Simulation summary

1. Ti6Ni5Pt (No. 2): r2SCAN volume 14 Å³/atom
2. Y6AlTe2 (No. 189): r²SCAN+rVV10 volume 28 Å³/atom
3. W3CoB4 (Pmm2): r2SCAN volume 10 Å³/atom
4. CsSnPS4 (No. 62): r²SCAN+rVV10 volume 27 Å³/atom
5. Sr2Mg2GeSi (P4mm): r2SCAN volume 26 Å³/atom
6. Hg2AsCl (No. 51): r²SCAN+rVV10 volume 28 Å³/atom
7. La5Mg2Mn3O15 (No. 2): r²SCAN+U volume 12 Å³/atom
8. C4H2Cl2N2 (No. 14): r²SCAN+rVV10 volume 14 Å³/atom; vs observed: volume = 14.54 Å³/atom (294 K, diffraction)